First-principles data

| formula | space group | system | functional | remark | result | measured |
|---|---|---|---|---|---|---|
| Tl2Si4O9 | P6_3/m, hexagonal | - | DFT (r2SCAN) | - | crystal density 5.89 g/cm3; energy relative to competing phases 43 meV atom⁻¹; atomization energy per atom 5.79 eV/atom | - |
| ZnTcO3F3 | P2_1, monoclinic | - | r2SCAN+rVV10 | - | elastic shear modulus 31 GPa; Young modulus 74 GPa | - |
| Na2Hf2Ti2O9 | P-3c1, trigonal | - | DFT (r2SCAN) | - | bulk modulus B0 103 GPa | - |
| GaAlO2 | R-3m | neutral O vacancy, O-rich | DFT (r2SCAN) | - | defect formation enthalpy ΔHf 5.80 eV | - |
| P4O6 | Cmcm, orthorhombic | - | r2SCAN+rVV10 | - | EST(h⁺) 0.78 eV; self-trapped hole level depth 1.85 eV | - |
| Y7Ir16SbO48 | P-31m, trigonal | - | DFT (r2SCAN) | - | elastic shear modulus 59 GPa; Young modulus 155 GPa | - |
| Pd2Al | I4/mmm, tetragonal | neutral palladium vacancy (V_{Pd}) | r2SCAN with the RPA's correction | - | Pd vacancy formation energy with RPA correction 1.89 eV | - |
| LiZnSb | F-43m | - | DFT (r2SCAN) | - | average volume per atom 20.4 Å³/atom | - |
| K2PdC2 | P-3m1, trigonal | - | evGW0 | - | calculated energy gap 2.70 eV | optical gap = 2.55 eV (at the absorption edge's inflection point, at an unstated temperature, by diffuse reflectance, on a powder) |
| TaCoGe | Pnma, orthorhombic | (210) facet, slab: large | learned potential, on a structure that it relaxed and DFT didn't | - | E_ads(H) from an ML potential on its own relaxed geometry without DFT relaxation -0.95 eV; E_ads(N) from an ML potential on its own relaxed geometry without DFT relaxation -0.68 eV; E_ads(H) − E_ads(N) from an MLIP (MLIP-relaxed structure, no DFT relaxation) -0.27 eV | - |
| LiThTl2 | Fm-3m | - | BEEF-vdW | - | ΔEf -0.05 eV/atom | - |
| Pt4Zn3Ge4 | R-3m, rhombohedral | hydrogen interstitial defect (H_{i}) | DFT (r2SCAN) | in a cell of 33 atoms | binding energy Eb of one inserted H atom -0.61 eV; relaxation volume of one H interstitial 4.1 Å³ | - |
| Fe26Pt3 | R-3m, rhombohedral | - | DFT (r2SCAN) | - | largest atomic magnetic moment 3.00 μ_B; μ_0M_s 2.39 T; absolute DOS spin polarization at EF 41 %; E(lowest non-FM order) − E(FM) 50 meV per magnetic atom | - |
| NaCoGa6 | P4/mmm, tetragonal | (100) facet, non-spin-polarized | DFT (r2SCAN) | - | specific surface energy 0.84 J/m^2 | - |
| RhPdCu3Be5 | R3m, rhombohedral | (11-20) facet | DFT (r2SCAN) | on (11−20), next to Rh | energy barrier for H2 dissociation from the molecularly adsorbed state (r²SCAN) 0.01 eV; ETS for H2 dissociation in r2SCAN -0.51 eV | - |
| elpasolite Cs2NaBiBr6 | - | - | r2SCAN+rVV10 | - | bulk modulus B0 20 GPa | - |
| Zn24S23 | Pm | - | hybrid DFT (HSE06) | - | calculated energy gap 3.09 eV | - |
| RbHf2N3 | I4/mmm, tetragonal | - | DFT (r2SCAN) | - | bulk modulus B0 159 GPa | - |
| Sc2Al2Si3 | R-3m, rhombohedral | - | DFT (r2SCAN) | - | crystal density 2.83 g/cm3; energy relative to competing phases 126 meV atom⁻¹; atomization energy per atom 4.58 eV/atom; DOS at EF 0.20 per eV per atom | - |
| CrFe3As4 | P-42m | (001) surface, slab: large | RPBE | - | COOH adsorption energy using the revised PBE functional of Hammer, Hansen and Nørskov 0.32 eV; HCOO adsorption energy using the revised PBE functional of Hammer, Hansen and Nørskov 0.27 eV; ΔE_COOH* − ΔE_HCOO* calculated with RPBE 0.05 eV | - |
| Ta3Pd2S6 | P6_3/mmc, hexagonal | - | DFT (r2SCAN) | - | bulk modulus B0 107 GPa | - |
| SrAcMgAsO6 | P4/nmm | - | DFT (r2SCAN) | - | ΔEf -2.82 eV/atom | - |
| Cu2In3Sn | Fmm2, orthorhombic | - | DFT (r2SCAN) | - | crystal density 8.29 g/cm3; energy relative to competing phases 69 meV atom⁻¹; atomization energy per atom 3.03 eV/atom; DOS at EF 0.29 per eV per atom | - |
| VWGaB2 | Pmmn, orthorhombic | - | DFT (r2SCAN) | - | crystal density 10.23 g/cm3; energy relative to competing phases 107 meV atom⁻¹; atomization energy per atom 6.02 eV/atom; DOS at EF 0.29 per eV per atom | - |
| Cu5O3 | P-3m1, trigonal | - | DFT (r2SCAN) | - | crystal density 5.87 g/cm3; energy relative to competing phases 103 meV atom⁻¹; atomization energy per atom 3.97 eV/atom; DOS at EF 0.52 per eV per atom | - |
| MgB2C2 | R-3c, rhombohedral | - | DFT (r2SCAN) | - | elastic shear modulus 105 GPa; Young modulus 259 GPa | - |
| Ca2PbZrO6 | P2_1/c, monoclinic | neutral oxygen vacancy (V_{O}), in the oxygen-rich limit | DFT (r2SCAN) | - | defect formation enthalpy ΔHf 3.04 eV | - |
| CuCo2InS4 | I-42m, tetragonal | - | DFT (r2SCAN) | - | crystal density 4.52 g/cm3; energy relative to competing phases -3 meV atom⁻¹; atomization energy per atom 4.02 eV/atom | - |
| Zr6Sn16TaMoO48 | P-31m, trigonal | - | DFT (r2SCAN) | - | crystal density 6.64 g/cm3; energy relative to competing phases 117 meV atom⁻¹; atomization energy per atom 5.57 eV/atom | - |
| RbKCuTaSe4 | F222, orthorhombic | - | r2SCAN+rVV10 | - | mean surface energy of the equilibrium morphology 0.28 J/m^2; percentage area of the main crystallographic form in the equilibrium habit 41 %; flatness of the Wulff polyhedron 1.19; Wulff shape elongation 2.51; sphericity Ψ of the equilibrium particle shape 0.81; 5 nm particle formation energy -1.024 eV/atom | - |
| LaPrF6 | P321, trigonal | - | r2SCAN+rVV10 | - | bulk modulus B0 121 GPa | - |
| CsGa(NH2)F3 | P2_12_12_1, orthorhombic | - | hybrid DFT (HSE06) | - | average volume per atom 16.8 Å³/atom | - |